We ran PET-OMat-S (machine-learned potential) on half-Heusler NiSiTi and found that its average volume per atom is 14 Å^3/atom. Measurements on NiSiTi (Pnma) find a volume of 13.19 Å³/atom (diffraction).